First-principles data

Calculations on Ti3MoCN (Amm2) with MACE-MPA-0 (machine-learned potential) yield a Hill-averaged shear modulus GH of 98.41 GPa, a VRH-averaged elastic modulus E of 257.6 GPa, a VRH Poisson's ratio of 0.309, an isotropic aggregate VP of 7.785 km/s, a vt (polycrystal) of 4.096 km/s and a Debye temperature from elastic wave velocities of 587.1 K.
With AM05, we obtain for ilmenite-type calcium tin oxide a Hill-averaged shear modulus GH of 55.55 GPa, a VRH-averaged elastic modulus E of 144.8 GPa, an elastic stiffness c11 of 231.2 GPa, an elastic stiffness c12 of 116.3 GPa and an elastic stiffness c13 of 70.45 GPa. When CaSnO3 (Pnma) is measured, the shear modulus is 88 GPa (powder, ultrasonic interferometry).
With PET-OMAD-S+D3(BJ) (machine-learned potential), we obtain for Rb3Cl2Br (P-3m1) a Hill-averaged shear modulus GH of 8.54 GPa, a VRH-averaged elastic modulus E of 22.15 GPa, an elastic stiffness c11 of 29.48 GPa, an elastic stiffness c12 of 9.91 GPa, an elastic stiffness c13 of 15.43 GPa and an elastic stiffness c33 of 23.57 GPa.
With PET-OMat-S (machine-learned potential), we obtain for ordered LiTaSe1.5S0.5 (P3m1) a Hill-averaged shear modulus GH of 46.10 GPa, a VRH-averaged elastic modulus E of 114.3 GPa, an elastic stiffness c11 of 157.0 GPa, an elastic stiffness c12 of 54.37 GPa, an elastic stiffness c13 of 34.98 GPa and an elastic stiffness c33 of 110.8 GPa.
Calculations on LiGaSTe (Cc) with PBEsol yield a Hill-averaged shear modulus GH of 16.39 GPa, a VRH-averaged elastic modulus E of 42.79 GPa, a VRH Poisson's ratio of 0.306, an isotropic aggregate VP of 3.795 km/s and a vt (polycrystal) of 2.008 km/s.
Calculations on FeZn5 (Cmmm) with PET-OMat-S (machine-learned potential) yield a Hill-averaged shear modulus GH of 36.84 GPa, a VRH-averaged elastic modulus E of 98.02 GPa, a VRH Poisson's ratio of 0.330, an isotropic aggregate VP of 4.361 km/s, a vt (polycrystal) of 2.195 km/s and a Debye temperature from elastic wave velocities of 305.1 K.
With PET-OMat-S (machine-learned potential), we obtain for Be8ZrTa3 (Fmmm) a Hill-averaged shear modulus GH of 133.7 GPa, a VRH-averaged elastic modulus E of 310.1 GPa, a VRH Poisson's ratio of 0.159, an isotropic aggregate VP of 6.349 km/s, a vt (polycrystal) of 4.042 km/s and a Debye temperature from elastic wave velocities of 578.8 K.
With SevenNet-0 (machine-learned potential), we obtain for Cd2B2SiO7 (P-421m) a Hill-averaged shear modulus GH of 61.01 GPa, a VRH-averaged elastic modulus E of 161.4 GPa, an elastic stiffness c11 of 277.9 GPa, an elastic stiffness c12 of 117.2 GPa, an elastic stiffness c13 of 88.98 GPa and an elastic stiffness c33 of 233.6 GPa.